Sc3GaO(10-10) surface [P6_3/mmc, No. 194] (slab thickness = 10.5 Å) was studied in r2SCAN+rVV10, where its near-Fermi-level density of states (DOS, window half-width ≈ 0.2 eV) equals 0.968 states/eV per atom.

Sn substituting for In (site 2 of 2) in In2GaAl3P6 [Pm] (1 in 4) was studied in rev-vdW-DF2 (remark: doubtful: it includes the strain energy of another functional's geometry), where its substitutional energy equals 1.08 eV.

ordered MgSe0.5Te0.5 [R-3m, No. 166] was studied in PBEsol+D4, where its CBM effective mass equals 0.24 m_e.

Sc8ZrN6 [R-3, No. 148] was studied in r²SCAN, where its ΔHf equals -1.75 eV atom⁻¹.

V_Zr× (site 1 of 3) in Zr5TaZn4 [P4/mmm, No. 123] (40-site supercell) was studied in PBEsol, where its near-Fermi-level density of states (DOS, window half-width ≈ 0.4 eV) equals 0.912 states/eV per atom.

calcium scandium oxide [Cmcm, No. 63] was studied in PBEsol, where its volume per atom equals 11.7 Å3/atom. Experiment gives CaSc2O4 (Pnma) a volume of 12.20 Å³/atom (diffraction).

Within optB88-vdW, V5RhPt4 [P4/mmm, No. 123] is found to have a near-Fermi-level density of states (DOS, window half-width ≈ 0.2 eV) of 0.814 states/eV per atom.

Within PBEsol, a vanadium dopant on a Ta site (site 2 of 2) in 4Hb-tantalum(IV) selenide (25% V substitution) is found to have a near-Fermi-level density of states (DOS, window half-width ≈ 0.4 eV) of 0.517 states/eV per atom and a largest single-site spin moment (m_max) of 1.090 Bohr magnetons.

Ge4Bi2TaNbO12 [P1, No. 1] was studied in rev-vdW-DF2, where its average nearest-neighbour interatomic distance equals 2.029 Å, its cell parameter a equals 5.464 Å, its lattice parameter b equals 6.833 Å, its lattice constant c equals 9.495 Å, its mean separation ⟨d⟩ between niobium and its 6 closest neighbors equals 2.013 Å and its mean separation ⟨d⟩ between tantalum and its 6 closest neighbors equals 2.014 Å.

Within r²SCAN, Ga_Ge (site 2 of 2) in MgSnGe2O6 [R3, No. 146] (substituted fraction x = 1/8) is found to have a theoretical widest band gap in the vicinity of the Fermi level of 2.952 eV and a theoretical E_LUMO − E_HOMO of 0.000 eV.

A slab cut parallel to the (110) plane of ZrPd2In (≈7-Å-thick layer) was studied in PBEsol, where its work function equals 4.27 eV.

SrYSe2F(101) surface [P4/nmm, No. 129] (slab thickness = 7.8 Å) was studied in optB88-vdW, where its ionization potential (IP) equals 4.33 eV.